When NpAl3 in Pm-3m (+3% uniaxial strain along [110]) is calculated with r2SCAN meta-GGA (remark: not the ground state), the net magnetic moment is 1.0 μB/atom.
When Sr2In6Sn in P-3m1, #164 is calculated with r2SCAN meta-GGA (remark: doubtful), the density of states within about 0.2 eV of the Fermi level is 0.434 states/eV per atom.
When LuCuCdAs2 in P3m1, #156 is calculated with PET-MAD-S 1.6 (machine-learned potential), the bulk modulus is 66 GPa.
When D019 Ti3In (biaxial ε_∥ = -0.5%, (0001) plane) is calculated with DFT (PBEsol), the density of states within about 0.2 eV of the Fermi level is 0.994 states/eV per atom, the energy relative to the unstrained cell is 1.158 meV/atom and the mean in-plane stress, positive in tension is -1.212 GPa.
When CaTl2Bi2 in Cmcm, #63 is calculated with DFT (PBEsol), the bulk modulus is 36 GPa.
We ran HSE06 hybrid DFT on phi-AgIn2 (uniaxial strain ∥ [001]: +0.75%) and found that its density of states within about 0.2 eV of the Fermi level is 0.336 states/eV per atom.
We ran DFT (PBEsol) on Cd3Zn2Se2Te3 in R3m, #160 (+4.5% shear deformation between [1-100] and [0001]) and found that its mean electron effective mass is 0.06 m_e.
When guanajuatite (Bi2Se3) (uniaxial strain ∥ [010]: +0.75%) is calculated with r2SCAN meta-GGA, the hole mass (harmonic mean over directions) is 0.554 m_e, the energy relative to the unstrained cell is 0.293 meV/atom and the uniaxial stress, positive in tension is 0.445 GPa. As measured, unstrained Bi2Se3 (R-3m) has a hole mass of 0.12 m_e.
When K2ScAlF4Cl4 in I4/mmm, #139 is calculated with DFT-LDA, the calculated band gap is 4.1 eV.
When BaCa2Zn2CdIn in R3m, #160 is calculated with SG4, the formation energy is -0.2 eV/atom.
When Li3TaNb2Co3Al3 in Cc, #9 is calculated with DFT (PBEsol), the bulk modulus is 137 GPa.
When CaMoO4 in P4/nbm, #125 is calculated with HSE06 hybrid DFT, the volume is 13 Å³/atom. As measured, CaMoO4 (I41/a) has a volume of 12.98 Å³/atom (diffraction).
We ran rVV10 on C6H6N2OTe2 in P21 and found that its bulk modulus is 17 GPa.
When C6H8Cl6Cu2N4 in P-1, #2 (biaxial ε_∥ = -1.6%, (001) plane) is calculated with DFT-LDA (remark: not the ground state), the net magnetic moment is 0.0 μB/atom.
When Mg2BiSbO6 in R-3, #148 is calculated with HSE06 hybrid DFT, the volume is 13 Å³/atom.
When Mg3VNi4 in R-3m, #166 (ε = -2.4% along [11-20], all other strain components zero) is calculated with DFT (PBEsol), the calculated band gap is 0.0 eV.
When KHBr2 in I4/mcm, #140 (+3% shear deformation between [001] and [100]) is calculated with PBE0, the calculated band gap is 6.2 eV.
When Sc3Ti5N8 in R-3m, #166 is calculated with SOGGA, the density of states within about 0.4 eV of the Fermi level is 0.340 states/eV per atom.
When Ti2CrCoPt2Al2 in Pmmm, #47 (ε = +1.5% along [100], all other strain components zero) is calculated with DFT (PBEsol), the calculated band gap is 0.0 eV.
We ran r2SCAN meta-GGA on MnAu4Cd3 in I4/mmm, #139 (in the MnAu4Zn3 lattice) and found that its density of states within about 0.2 eV of the Fermi level is 0.222 states/eV per atom, its spin polarisation near the Fermi level is 0.41 % and its largest spin moment on one atom is 3.972 μB.
We ran r2SCAN meta-GGA on TiRhP in Pnma, #62 (in the ZrRhP lattice) and found that its mean distance to the nearest neighbour is 2.504 Å and its mean distance from the Ti site to its 15 nearest neighbours is 2.988 Å.
We ran TASK on Ba2Zr2S5 in P4/mmm, #123 and found that its density of states within about 0.2 eV of the Fermi level is 0.385 states/eV per atom.
We ran r2SCAN meta-GGA on La5CoSn in P4/mmm, #123 (biaxial ε_∥ = -1.2%, (001) plane) and found that its density of states within about 0.2 eV of the Fermi level is 1.140 states/eV per atom, its energy relative to the unstrained cell is 2.356 meV/atom and its mean in-plane stress, positive in tension is -0.896 GPa.
When NbGe7C8 in P3m1, #156 is calculated with revTPSS, the reflectance at 589 nm is 30.92 %, the refractive index at 589 nm is 3.475, the extinction coefficient at 589 nm is 0.311, the refractive index at 193 nm is 2.846 and the extinction coefficient at 193 nm is 2.816.
We ran HSE06 hybrid DFT on Ba2Cu2AsSbF2 in P4mm, #99 (remark: doubtful: it includes the strain energy of another functional's geometry) and found that its formation energy is -1.8 eV/atom.
When La3CrReO9 in P-1 is calculated with PBE+U, the largest spin moment on one atom is 2.830 μB.
We ran TPSSh on In3Ga2P2As3 in Imm2 and found that its calculated smallest direct gap is 0.828 eV.
We ran PET-OMat-S (machine-learned potential) on Rb2PbTe2 in Ibam (-0.75% biaxial strain in the (001) plane) and found that its energy relative to the unstrained cell is 0.440 meV/atom and its mean in-plane stress, positive in tension is -0.195 GPa.
We ran HSE06 hybrid DFT on La4Pb3 in R-3, #148 and found that its calculated band gap is 0.0 eV.
When Ba2AgCd4Al3 in P-4m2 (on the lattice of Ba2AgIn4Al3) is calculated with BEEF-vdW (remark: doubtful), the density of states within about 0.2 eV of the Fermi level is 0.645 states/eV per atom.
When HfMn2Sb2 in I4/mmm, #139 is calculated with HSE06 hybrid DFT, the calculated band gap is 0.0 eV.
When Ca4MgIn3 in R-3m is calculated with HSE06 hybrid DFT, the formation energy is -0.4 eV/atom.